tetragonal LiCuIn$_2$Se$_4$ (lithium copper indium selenide) (space group I$\bar{4}$, #82) | r2SCAN+rVV10 shifted to the HSE06 gap | refractive index in the long-wavelength limit 2.62 | electronic part of the relative permittivity (ε$_{el}$) 6.85 | real part of the complex refractive index at 589 nm 2.90 | birefringence in the long-wavelength limit 0.047 | birefringence at 589 nm 0.081 | direct absorption edge (α = 1 μm⁻¹) 1.58 eV
C8H20N2O10 (space group P21/c) | r2SCAN+rVV10 shifted to the HSE06 gap | refractive index in the long-wavelength limit 1.55 | electronic part of the relative permittivity (ε$_{el}$) 2.40 | real part of the complex refractive index at 589 nm 1.56 | birefringence in the long-wavelength limit 0.054 | birefringence at 589 nm 0.055 | Abbe coefficient 64
cubic Cs$_2$NaYbBr$_6$ (cesium sodium ytterbium bromide) (space group Fm$\bar{3}$m, #225) | r2SCAN+rVV10 shifted to the HSE06 gap | refractive index in the long-wavelength limit 1.74 | electronic part of the relative permittivity (ε$_{el}$) 3.03 | real part of the complex refractive index at 589 nm 1.82 | direct absorption edge (α = 1 μm⁻¹) 2.63 eV | computed E$_{onset}$ − E$_g$ 0.01 eV | direct absorption edge (α = 10 μm⁻¹) 2.88 eV
orthorhombic Sn$_2$SeS (space group Pmc2$_1$, #26) | r2SCAN+rVV10 shifted to the HSE06 gap | refractive index in the long-wavelength limit 3.68 | electronic part of the relative permittivity (ε$_{el}$) 13.6 | real part of the complex refractive index at 589 nm 5.13 | birefringence in the long-wavelength limit 0.183 | birefringence at 589 nm 1.301 | direct absorption edge (α = 1 μm⁻¹) 1.46 eV
orthorhombic Ba$_2$YScO$_5$ (barium yttrium scandium oxide) (space group Cmc2$_1$, #36) | r2SCAN shifted to the HSE06 gap | refractive index in the long-wavelength limit 1.94 | electronic part of the relative permittivity (ε$_{el}$) 3.76 | real part of the complex refractive index at 589 nm 1.98 | birefringence in the long-wavelength limit 0.028 | birefringence at 589 nm 0.030 | Abbe coefficient 37
triclinic C$_6$H$_7$O$_3$F (space group P1, #1) | r2SCAN+rVV10 shifted to the HSE06 gap | refractive index in the long-wavelength limit 1.60 | electronic part of the relative permittivity (ε$_{el}$) 2.57 | real part of the complex refractive index at 589 nm 1.61 | birefringence in the long-wavelength limit 0.059 | birefringence at 589 nm 0.061 | Abbe coefficient 83
monoclinic Ag$_3$In$_2$P$_3$O$_{12}$ (space group C2/c, #15) | r2SCAN shifted to the HSE06 gap | refractive index in the long-wavelength limit 1.79 | electronic part of the relative permittivity (ε$_{el}$) 3.22 | real part of the complex refractive index at 589 nm 1.82 | birefringence in the long-wavelength limit 0.023 | birefringence at 589 nm 0.026 | Abbe coefficient 48
monoclinic C$_{12}$H$_{16}$N$_4$NiO$_4$S (space group C2/c, #15) | r2SCAN+rVV10 shifted to the HSE06 gap | refractive index in the long-wavelength limit 1.70 | electronic part of the relative permittivity (ε$_{el}$) 2.89 | real part of the complex refractive index at 589 nm 1.73 | birefringence in the long-wavelength limit 0.201 | birefringence at 589 nm 0.222 | Abbe coefficient 34
LaTeF (space group P-6m2) | r2SCAN shifted to the HSE06 gap | refractive index in the long-wavelength limit 2.62 | electronic part of the relative permittivity (ε$_{el}$) 6.87 | real part of the complex refractive index at 589 nm 2.87 | birefringence in the long-wavelength limit 0.178 | birefringence at 589 nm 0.341 | direct absorption edge (α = 1 μm⁻¹) 1.45 eV
hexagonal TiSrSi$_3$O$_9$ (space group P$\bar{6}$c2, #188) | r2SCAN shifted to the HSE06 gap | refractive index in the long-wavelength limit 1.72 | electronic part of the relative permittivity (ε$_{el}$) 2.96 | real part of the complex refractive index at 589 nm 1.75 | birefringence in the long-wavelength limit 0.023 | birefringence at 589 nm 0.028 | Abbe coefficient 38
clinopyroxene MnCaSi$_2$O$_6$ | r2SCAN+U shifted to the HSE06 gap | refractive index in the long-wavelength limit 1.71 | electronic part of the relative permittivity (ε$_{el}$) 2.91 | real part of the complex refractive index at 589 nm 1.72 | birefringence in the long-wavelength limit 0.036 | birefringence at 589 nm 0.037 | Abbe coefficient 62 [experiment: refractive index 1.738 (johannsenite, at 589 nm, greatest principal value)]
CaHgI4 (space group P2/m) | r2SCAN+rVV10 shifted to the HSE06 gap | refractive index in the long-wavelength limit 2.25 | electronic part of the relative permittivity (ε$_{el}$) 5.08 | real part of the complex refractive index at 589 nm 2.47 | birefringence in the long-wavelength limit 0.044 | birefringence at 589 nm 0.034 | direct absorption edge (α = 1 μm⁻¹) 2.40 eV
trigonal CdTcCl$_6$ (cadmium technetium chloride) (space group P$\bar{3}$1m, #162) | r2SCAN+rVV10 shifted to the HSE06 gap | refractive index in the long-wavelength limit 1.98 | electronic part of the relative permittivity (ε$_{el}$) 3.91 | real part of the complex refractive index at 589 nm 2.06 | birefringence in the long-wavelength limit 0.107 | birefringence at 589 nm 0.122 | Abbe coefficient 14
tetragonal Li$_3$RuH$_7$ (lithium ruthenium hydride) (space group P4$_2$/mnm, #136) | r2SCAN shifted to the HSE06 gap | refractive index in the long-wavelength limit 1.99 | electronic part of the relative permittivity (ε$_{el}$) 3.96 | real part of the complex refractive index at 589 nm 2.04 | birefringence in the long-wavelength limit 0.064 | birefringence at 589 nm 0.067 | Abbe coefficient 28
CuFeI2Br2 (space group P1) | r2SCAN+U+rVV10 shifted to the HSE06 gap | refractive index in the long-wavelength limit 2.35 | electronic part of the relative permittivity (ε$_{el}$) 5.53 | real part of the complex refractive index at 589 nm 3.43 | birefringence in the long-wavelength limit 0.182 | birefringence at 589 nm 0.927 | direct absorption edge (α = 1 μm⁻¹) 1.96 eV
monoclinic C$_{10}$H$_{10}$N$_2$O$_3$ (space group P2$_1$, #4) | r2SCAN+rVV10 shifted to the HSE06 gap | refractive index in the long-wavelength limit 1.73 | electronic part of the relative permittivity (ε$_{el}$) 3.01 | real part of the complex refractive index at 589 nm 1.78 | birefringence in the long-wavelength limit 0.222 | birefringence at 589 nm 0.254 | Abbe coefficient 24
La2MnTiO6 (space group P21/c) | r2SCAN+U shifted to the HSE06 gap | refractive index in the long-wavelength limit 2.18 | electronic part of the relative permittivity (ε$_{el}$) 4.77 | real part of the complex refractive index at 589 nm 2.25 | birefringence in the long-wavelength limit 0.026 | birefringence at 589 nm 0.027 | Abbe coefficient 21
monoclinic Rb$_3$CmO$_4$ (space group P2/c, #13) | r2SCAN shifted to the HSE06 gap | refractive index in the long-wavelength limit 1.98 | electronic part of the relative permittivity (ε$_{el}$) 3.94 | real part of the complex refractive index at 589 nm 1.98 | birefringence in the long-wavelength limit 0.312 | birefringence at 589 nm 0.543 | direct absorption edge (α = 1 μm⁻¹) 1.77 eV
tetragonal ZnBeGe$_2$As$_4$ (space group I$\bar{4}$, #82) | r2SCAN shifted to the HSE06 gap | refractive index in the long-wavelength limit 3.35 | electronic part of the relative permittivity (ε$_{el}$) 11.2 | real part of the complex refractive index at 589 nm 4.13 | birefringence in the long-wavelength limit 0.003 | birefringence at 589 nm 0.070 | direct absorption edge (α = 1 μm⁻¹) 1.66 eV
Rb2ZnGe2O6 (space group C2221) | r2SCAN shifted to the HSE06 gap | refractive index in the long-wavelength limit 1.67 | electronic part of the relative permittivity (ε$_{el}$) 2.79 | real part of the complex refractive index at 589 nm 1.69 | birefringence in the long-wavelength limit 0.023 | birefringence at 589 nm 0.024 | Abbe coefficient 46
C14H16N2O6S2 (space group P21/c) | r2SCAN+rVV10 shifted to the HSE06 gap | refractive index in the long-wavelength limit 1.74 | electronic part of the relative permittivity (ε$_{el}$) 3.04 | real part of the complex refractive index at 589 nm 1.79 | birefringence in the long-wavelength limit 0.138 | birefringence at 589 nm 0.160 | Abbe coefficient 22
trigonal EuK$_3$Sb$_2$O$_6$ (space group P$\bar{3}$m1, #164) | r2SCAN shifted to the HSE06 gap | refractive index in the long-wavelength limit 1.81 | electronic part of the relative permittivity (ε$_{el}$) 3.29 | real part of the complex refractive index at 589 nm 1.88 | birefringence in the long-wavelength limit 0.082 | birefringence at 589 nm 0.111 | Abbe coefficient 12
Ca4Ta2O9 (space group P-3c1) | r2SCAN shifted to the HSE06 gap | refractive index in the long-wavelength limit 1.89 | electronic part of the relative permittivity (ε$_{el}$) 3.58 | real part of the complex refractive index at 589 nm 1.92 | birefringence in the long-wavelength limit 0.053 | birefringence at 589 nm 0.057 | Abbe coefficient 44
Rb3La2PrTe6 (space group C2/m) | r2SCAN+rVV10 shifted to the HSE06 gap | refractive index in the long-wavelength limit 2.43 | electronic part of the relative permittivity (ε$_{el}$) 5.91 | real part of the complex refractive index at 589 nm 2.72 | birefringence in the long-wavelength limit 0.152 | birefringence at 589 nm 0.264 | direct absorption edge (α = 1 μm⁻¹) 2.71 eV
RbBi2(SeO3)F5 (space group P21/c) | r2SCAN shifted to the HSE06 gap | refractive index in the long-wavelength limit 1.86 | electronic part of the relative permittivity (ε$_{el}$) 3.45 | real part of the complex refractive index at 589 nm 1.90 | birefringence in the long-wavelength limit 0.071 | birefringence at 589 nm 0.075 | Abbe coefficient 31
tetragonal ZnIn$_2$Se$_4$ (zinc indium selenide) (space group P$\bar{4}$2m, #111) | r2SCAN+rVV10 shifted to the HSE06 gap | refractive index in the long-wavelength limit 2.60 | electronic part of the relative permittivity (ε$_{el}$) 6.78 | real part of the complex refractive index at 589 nm 2.93 | birefringence in the long-wavelength limit 0.045 | birefringence at 589 nm 0.134 | direct absorption edge (α = 1 μm⁻¹) 1.90 eV [experiment: ZnIn2Se4 (I-4): electronic permittivity 6.84 (film, nanostructure, transmittance and reflectance)]
triclinic Mo$_2$O$_{13}$P$_3$ (space group P$\bar{1}$, #2) | r2SCAN+U shifted to the HSE06 gap | refractive index in the long-wavelength limit 1.89 | electronic part of the relative permittivity (ε$_{el}$) 3.58 | real part of the complex refractive index at 589 nm 2.02 | birefringence in the long-wavelength limit 0.108 | birefringence at 589 nm 0.110 | direct absorption edge (α = 1 μm⁻¹) 2.24 eV
monoclinic RbSbSiS$_4$ (space group P2$_1$/m, #11) | r2SCAN+rVV10 shifted to the HSE06 gap | refractive index in the long-wavelength limit 2.39 | electronic part of the relative permittivity (ε$_{el}$) 5.69 | real part of the complex refractive index at 589 nm 2.57 | birefringence in the long-wavelength limit 0.094 | birefringence at 589 nm 0.135 | direct absorption edge (α = 1 μm⁻¹) 2.73 eV
tetragonal NaRuO$_4$ (sodium perruthenate) (space group I4$_1$/a, #88) | r2SCAN shifted to the HSE06 gap | refractive index in the long-wavelength limit 2.29 | electronic part of the relative permittivity (ε$_{el}$) 5.24 | real part of the complex refractive index at 589 nm 2.52 | birefringence in the long-wavelength limit 0.037 | birefringence at 589 nm 0.594 | direct absorption edge (α = 1 μm⁻¹) 1.80 eV
CaTi2O(PO4)2 (space group Pnma) | r2SCAN+U shifted to the HSE06 gap | refractive index in the long-wavelength limit 1.76 | electronic part of the relative permittivity (ε$_{el}$) 3.10 | real part of the complex refractive index at 589 nm 1.80 | birefringence in the long-wavelength limit 0.031 | birefringence at 589 nm 0.025 | direct absorption edge (α = 1 μm⁻¹) 2.57 eV
rhombohedral LiTaO$_3$ (lithium tantalate) (space group R$\bar{3}$c, #167) | r2SCAN shifted to the HSE06 gap | refractive index in the long-wavelength limit 2.11 | electronic part of the relative permittivity (ε$_{el}$) 4.47 | real part of the complex refractive index at 589 nm 2.17 | birefringence in the long-wavelength limit 0.045 | birefringence at 589 nm 0.053 | Abbe coefficient 27 [experiment: LiTaO3 (R3c): electronic permittivity 4.5 (single crystal, in the basal plane, 300 K, infrared reflectivity fit), size of the birefringence 0.006 (single crystal, at 589 nm); LiTaO3 (trigonal, R3c): refractive index 2.176 (at 633 nm)]
rhombohedral Na$_2$GaPuBr$_6$ (sodium gallium plutonium bromide) (space group R3, #146) | r2SCAN+rVV10 shifted to the HSE06 gap | refractive index in the long-wavelength limit 1.83 | electronic part of the relative permittivity (ε$_{el}$) 3.34 | real part of the complex refractive index at 589 nm 1.87 | birefringence in the long-wavelength limit 0.008 | birefringence at 589 nm 0.009 | Abbe coefficient 24